First-principles data

- Ni$_{2}$SrF$_{6}$ (space group #162), copper substitutional on nickel, 1/6 substitution: HSE06 theoretical electronic gap between occupied and empty levels 4.459 eV, net μ$_{spin}$ per cell 11 Bohr magnetons, largest local spin magnetic moment μ$_{spin}$ 1.799 Bohr magnetons
- Na3WO4Cl (space group P4/nmm), P substituting for O, 1 in 16: optB86b-vdW (remark: doubtful: it includes the strain energy of another functional's geometry) substitution energy 5.93 eV
- ordered Zr$_{0.5}$Ti$_{1.5}$Mn (space group #123), vanadium substitutional on manganese, 1/8 substitution: HSE06 (remark: doubtful: it includes the strain energy of another functional's geometry) substitution energy -2.85 eV
- NbWCo4 (space group P-3m1), Fe substituting for Co (site 1 of 3), 1 in 24: r²SCAN density of electronic states g(E) within roughly 0.4 eV on either side of the Fermi level 1.074 states/eV per atom, spin polarisation of the electronic states near the Fermi level -27.04 %, net μ$_{spin}$ per cell 43.94 Bohr magnetons, largest local spin magnetic moment μ$_{spin}$ 2.758 Bohr magnetons
- iridium pernitride (space group #14), antimony substitutional on iridium, 1/16 substitution: HSE06 (remark: doubtful: it includes the strain energy of another functional's geometry) substitution energy 1.77 eV
- MgNaRbO$_{2}$ (001) (space group #15), thickness t = 4.6 Å: HSE06 theoretical band-gap energy 2.56 eV
- zinc tantalate (001) (space group #136), thickness t = 4.6 Å: PBEsol IP 8.15 eV
- ordered Si$_{0.5}$Sn$_{0.5}$ (space group #156), neutral tin vacancy defect (site 4 of 4), in the tin-rich limit, using a cell of 32 atoms: r²SCAN (remark: doubtful) defect formation enthalpy ΔH$_{f}$ 3.26 eV
- V$_{2}$Ta$_{3}$C$_{5}$ (space group #12), phosphorus substitutional on carbon (next to 3 Ta and 3 V), 1/15 substitution: PBEsol substitution energy 0.80 eV
- β-cristobalite silica (space group #122): WC cell volume per atom 13.8 Å³/atom; vs lab value: SiO2 (P3121): volume = 12.62 Å³/atom (diffraction)
- AlRuNbMg (space group #216), neutral ruthenium on the aluminum site, 32-atom cell, μ$_{i}$ = μ$_{i}$(pure element): HSE06 (remark: doubtful: it includes the strain energy of another functional's geometry) defect formation enthalpy ΔH$_{f}$ 3.14 eV
- Sc$_{2}$Y$_{2}$La$_{2}$O$_{9}$ (space group #8), titanium substitutional on yttrium (5-fold site), 1/4 substitution: PBEsol theoretical largest spacing between adjacent energy levels near the Fermi level 2.900 eV, theoretical electronic gap between occupied and empty levels 0.201 eV